CoRuCuAl2 (P4mm), +1.8% shear deformation between [001] and [100] by HSE03 => calculated energy band gap 0.00 eV
MgHfPtZn (P4_2/mmc), +1.2% isotropic strain within the (001) plane by HSE06 => near-Fermi-level density of states (DOS, window half-width ≈ 0.2 eV) 0.303 states/eV per atom, strain energy Es 3.125 meV atom⁻¹, average in-plane normal stress (+ tensile, − compressive) 2.604 GPa
silver dicyanamide (Pnma), +2.4% biaxial strain in (100), no Poisson relaxation by PBEsol (remark: doubtful) => conduction-band effective mass 0.76 m₀
C4H10N2O4 (P2_12_12_1), pressurized to 8 GPa by rVV10 => cell volume per atom 6.6 A^3/atom; vs expt.: C4H10N2O4 (P212121) at ambient pressure: volume = 8.11 Å³/atom (diffraction)
SnPb2Si13 (P-42m) by HSE06 => calculated lowest direct band-gap energy E_dir 0.279 eV
CuInGa4Se8 (P-42m) by PBEsol => formation energy -0.52 eV per atom
Mg2SnSe4 (Fd-3m), +1.6% isotropic strain within the (001) plane by r2SCAN => theoretical density 4.582 g cm⁻³, average nearest-neighbor distance 2.609 Å, shortest Se–neighbor distance in the first coordination shell 2.579 Å, distance from Se to its farthest first-shell neighbor 2.725 Å, perpendicular strain ε⊥ along the (001) normal -1.971 %
Ga2Al2B3As7 (R3m), +3% isotropic strain within the (0001) plane by PBEsol => cell volume per atom 19.6 A^3/atom
SnPt2O6 (C2/m), +3% shear strain between [001] and [010] by HSE06+D3 => average nearest-neighbor distance 2.016 Å, shortest O–neighbor distance in the first coordination shell 2.009 Å, distance from O to its farthest first-shell neighbor 2.098 Å
SnGeAs4Te8 (C2/m) by LDA => calculated energy band gap 0.17 eV
LiCdInSe3 (Cm), +3% biaxial strain in (010), no Poisson relaxation by HSE06 => calculated lowest direct band-gap energy E_dir 1.854 eV, reciprocal of the direction-averaged inverse hole effective mass 0.483 m₀, strain energy Es 11.84 meV atom⁻¹, average in-plane normal stress (+ tensile, − compressive) 2.173 GPa
Ge2Mg3ZnO6 (P4mm) by HSE06 (remark: doubtful: it includes the strain energy of another functional's geometry) => formation energy -1.65 eV per atom
FeCo (R-3m), at the lattice parameters of FePt by PBEsol => average nearest-neighbor distance 2.661 Å, ⟨d⟩ from the Co site to its 12 NNs 2.674 Å
Lu2IrCo (P4/mmm), at 10 GPa by LDA => net spin moment 0.00 μB per atom
Pd6BiTe2 (I4mm) by PET-MAD-S 1.6 (machine-learned potential) => lowest ω_opt(Γ) (< 0 if imaginary) 41.01 cm^-1
Ca4VBi5O13 (Pm) by PBE+U => formation energy -2.31 eV per atom